Calculated properties

MS-B86bl predicts that Pt3Ni5 in R-3m, #166 (at 2.5 GPa) has a net magnetic moment μ of 0.58 μB/atom.

HSE06 predicts that Ba3SrGe2O6 in P-3m1, #164 has an average electron effective mass of 0.73 mₑ.

LDA predicts that C10H2I2O2S2 in C2/c, #15 (remark: doubtful) has an average electron effective mass of 3.93 mₑ.

rev-vdW-DF2 predicts that Ti6Fe2Co3Ir in I4mm, #107 (-4.5% biaxial strain in the (110) plane) has a net magnetic moment μ of 0.03 μB/atom.

r²SCAN predicts that Fe2NiAlC in P4/mmm has a net magnetic moment μ of 0.80 μB/atom.

HSE06 predicts that Pb2Zn2S3Te in R3m, #160 (on the lattice of Pb2Cd2S3Te) has a theoretical E_gap of 1.15 eV.

r2SCAN+D3(BJ) gives C6H4ClNO in P2_1, #4 (+2% biaxial strain in the (100) plane, other dimensions held) (remark: doubtful) a hole conductivity effective mass (directional harmonic mean) of 3.547 mₑ.

PBEsol gives BaMoV2O8 in P-3m1 a net magnetic moment μ of 0.00 μB/atom.

BEEF-vdW gives Y2ZnN in Cmcm, #63 (remark: doubtful: it includes the strain energy of another functional's geometry) an enthalpy of formation of -0.98 eV/atom.

PET-OMat-S (machine-learned potential) gives Fe4NiGa2 in R-3m, #166 (remark: without LO-TO splitting) a top zone-centre optical mode of 269 cm-1.

r²SCAN predicts that Ca3WO6 in Fm-3m has an enthalpy of formation of -2.85 eV/atom. In the lab, Ca3WO6 (P21/c) shows a formation enthalpy of -2930 kJ/mol, or -3.04 eV/atom (298 K, thermochemical tables).

vdW-DF3-opt1 gives ordered Al0.8Ga0.2P in I-4, #82 (on the lattice of Al4GaAs5) a theoretical lowest direct bandgap of 1.901 eV.

HSE06 gives ScInGa2O6 in Imm2 a theoretical lowest direct bandgap of 4.161 eV.

r²SCAN gives Ti2MnIr2PdAl2 in P-4m2, #115 (+1.6% biaxial strain in the (001) plane) (remark: doubtful) a strain-induced change in total energy of 5.067 meV atom⁻¹.

PBEsol gives Co2FePtNi4Pd4 in P1, #1 a net magnetic moment μ of 0.94 μB/atom.

LDA gives TaSn2Pt2Se10 in P-3m1, #164 (+1.6% uniaxial strain along [1-100]) an average DOS within approximately ±0.4 eV of the Fermi level of 0.247 states/eV per atom.